{"formula": "Sr2CaP2", "sg": "Cmc2_1, orthorhombic", "xc": "r²SCAN and r²SCAN+rVV10", "refractive index for light polarized along the a axis": 2.522, "refractive index for light polarized along the b axis": 2.511, "refractive index for light polarized along the c axis": 2.541}
{"formula": "Sb6O5F8", "sg": "P1, triclinic", "xc": "r2SCAN meta-GGA", "index of refraction (polarization at polar angle 83° from z, azimuth −90° from x)": 1.762, "index of refraction (polarization at polar angle 9° from z, azimuth 54° from x)": 1.796, "index of refraction (polarization at polar angle 85° from z, azimuth 179° from x)": 1.936}
{"formula": "ordered CdTe0.5S0.5", "sg": "I-42d, tetragonal", "xc": "r2SCAN meta-GGA", "n (E ⊥ c)": 2.564, "refractive index for light polarized along the c axis": 2.583}
{"formula": "Sr2ZnAs2", "sg": "Cmc2_1, orthorhombic", "xc": "r2SCAN meta-GGA", "refractive index for light polarized along the a axis": 3.035, "refractive index for light polarized along the b axis": 2.967, "refractive index for light polarized along the c axis": 3.025}
{"formula": "Ag2GeS3", "sg": "Cmc21", "xc": "r2SCAN meta-GGA", "refractive index for light polarized along the a axis": 2.616, "refractive index for light polarized along the b axis": 2.663, "refractive index for light polarized along the c axis": 2.764}
{"formula": "Sr3Ga3Ge2NbO14", "sg": "P321, trigonal", "xc": "r2SCAN meta-GGA", "n (E ⊥ c)": 1.830, "refractive index for light polarized along the c axis": 1.910}
{"formula": "ZrS2 (zirconium disulphide)", "sg": "P6_3mc, hexagonal", "observed": "ZrS2 (P-3m1): refractive index = 3.14 (in the basal plane), refractive index = 1.74 (along c)", "xc": "r²SCAN and r²SCAN+rVV10", "n (E ⊥ c)": 3.070, "refractive index for light polarized along the c axis": 2.178}
{"formula": "GeTa2O6", "sg": "Cc", "xc": "r2SCAN meta-GGA", "index of refraction (polarization at polar angle 46° from z, azimuth 180° from x)": 2.244, "refractive index for light polarized along the b axis": 2.264, "index of refraction (polarization at polar angle 44° from z, azimuth 0° from x)": 2.374}
{"formula": "GaTiTaO6", "sg": "P4_2nm, tetragonal", "xc": "r2SCAN meta-GGA", "n (E ⊥ c)": 2.290, "refractive index for light polarized along the c axis": 2.439}
{"formula": "ZnIn2TiO6", "sg": "R3", "xc": "r2SCAN meta-GGA", "n (E ⊥ c)": 2.236, "refractive index for light polarized along the c axis": 2.119}
{"formula": "Ge2TeS2", "sg": "Cc", "xc": "r2SCAN meta-GGA", "index of refraction (polarization at polar angle 10° from z, azimuth 0° from x)": 2.237, "index of refraction (polarization at polar angle 80° from z, azimuth 180° from x)": 2.509, "refractive index for light polarized along the b axis": 2.806}
{"formula": "NbOBr3", "sg": "P-421m", "xc": "r2SCAN meta-GGA", "n (E ⊥ c)": 2.158, "refractive index for light polarized along the c axis": 2.139}
{"formula": "ordered GeSe0.5S0.5", "sg": "Pmc2_1, orthorhombic", "xc": "r2SCAN meta-GGA", "refractive index for light polarized along the a axis": 3.508, "refractive index for light polarized along the b axis": 3.385, "refractive index for light polarized along the c axis": 3.421}
{"formula": "Ca2La2MgTi3O12", "sg": "P1, triclinic", "xc": "r2SCAN meta-GGA", "index of refraction (polarization at polar angle 51° from z, azimuth 70° from x)": 2.237, "index of refraction (polarization at polar angle 63° from z, azimuth −176° from x)": 2.250, "index of refraction (polarization at polar angle 51° from z, azimuth −61° from x)": 2.273}
{"formula": "YAlTe3", "sg": "Ama2", "xc": "r2SCAN meta-GGA", "refractive index for light polarized along the a axis": 2.698, "refractive index for light polarized along the b axis": 2.316, "refractive index for light polarized along the c axis": 2.708}
{"formula": "BaAu2F12", "sg": "P-4m2", "xc": "r2SCAN meta-GGA", "n (E ⊥ c)": 1.572, "refractive index for light polarized along the c axis": 1.574}
{"formula": "TeSe2", "sg": "C2, monoclinic", "xc": "r2SCAN meta-GGA", "index of refraction (polarization at polar angle 69° from z, azimuth 180° from x)": 3.625, "refractive index for light polarized along the b axis": 3.629, "index of refraction (polarization at polar angle 21° from z, azimuth 0° from x)": 4.616}
{"formula": "ZrP2S6", "sg": "Fdd2, orthorhombic", "xc": "r²SCAN and r²SCAN+rVV10", "refractive index for light polarized along the a axis": 2.017, "refractive index for light polarized along the b axis": 2.202, "refractive index for light polarized along the c axis": 2.436}
{"formula": "defect chalcopyrite cadmium gallium telluride", "sg": "I-4, tetragonal", "observed": "refractive index = 3 (spectroscopic ellipsometry)", "xc": "r2SCAN meta-GGA", "n (E ⊥ c)": 2.940, "refractive index for light polarized along the c axis": 2.966}
{"formula": "wurtz-stannite Li2CdGeS4", "xc": "r2SCAN meta-GGA", "refractive index for light polarized along the a axis": 2.181, "refractive index for light polarized along the b axis": 2.064, "refractive index for light polarized along the c axis": 2.148}
{"formula": "CuGaSeS", "sg": "I2_12_12_1, orthorhombic", "xc": "r2SCAN meta-GGA", "refractive index for light polarized along the a axis": 2.894, "refractive index for light polarized along the b axis": 2.885, "refractive index for light polarized along the c axis": 2.890}
{"formula": "ZnGeSe2", "sg": "P3m1, trigonal", "xc": "r²SCAN and r²SCAN+rVV10", "n (E ⊥ c)": 3.337, "refractive index for light polarized along the c axis": 3.098}
{"formula": "CdIn2Se4", "sg": "I-42m", "xc": "r2SCAN meta-GGA", "n (E ⊥ c)": 2.620, "refractive index for light polarized along the c axis": 2.582}
{"formula": "Mg2SiO4 (dimagnesium silicate)", "sg": "Cmc2_1, orthorhombic", "observed": "Mg2SiO4 (forsterite): refractive index = 1.67 (at 589 nm, single value for birefringent crystal)", "xc": "r2SCAN meta-GGA", "refractive index for light polarized along the a axis": 1.778, "refractive index for light polarized along the b axis": 1.749, "refractive index for light polarized along the c axis": 1.742}
{"formula": "Zn3In2O6", "sg": "R3m, rhombohedral", "xc": "r2SCAN meta-GGA", "n (E ⊥ c)": 2.117, "refractive index for light polarized along the c axis": 2.099}
{"formula": "MgCd2Se3", "sg": "Imm2", "xc": "r²SCAN and r²SCAN+rVV10", "refractive index for light polarized along the a axis": 2.361, "refractive index for light polarized along the b axis": 2.350, "refractive index for light polarized along the c axis": 2.347}
{"formula": "Ba5P2OS", "sg": "Cmc2_1, orthorhombic", "xc": "r2SCAN meta-GGA", "refractive index for light polarized along the a axis": 2.622, "refractive index for light polarized along the b axis": 2.542, "refractive index for light polarized along the c axis": 2.567}
{"formula": "epsilon-oxovanadium(V) phosphate", "sg": "Cc, monoclinic", "xc": "r2SCAN meta-GGA", "index of refraction (polarization at polar angle 28° from z, azimuth 0° from x)": 1.974, "refractive index for light polarized along the b axis": 2.069, "index of refraction (polarization at polar angle 62° from z, azimuth 180° from x)": 2.137}
{"formula": "Ca7NbSi4O17F", "sg": "Pc, monoclinic", "xc": "r2SCAN meta-GGA", "refractive index for light polarized along the b axis": 1.719, "index of refraction (polarization at polar angle 15° from z, azimuth 180° from x)": 1.728, "index of refraction (polarization at polar angle 75° from z, azimuth 0° from x)": 1.737}
{"formula": "MgZn2S3", "sg": "Imm2, orthorhombic", "xc": "r2SCAN meta-GGA", "refractive index for light polarized along the a axis": 2.201, "refractive index for light polarized along the b axis": 2.188, "refractive index for light polarized along the c axis": 2.182}
{"formula": "K6InTe4Cl", "sg": "P6_3mc, hexagonal", "xc": "r2SCAN meta-GGA", "n (E ⊥ c)": 1.977, "refractive index for light polarized along the c axis": 1.999}
{"formula": "ScTiTaO6", "sg": "P4_2nm, tetragonal", "xc": "r2SCAN meta-GGA", "n (E ⊥ c)": 2.303, "refractive index for light polarized along the c axis": 2.434}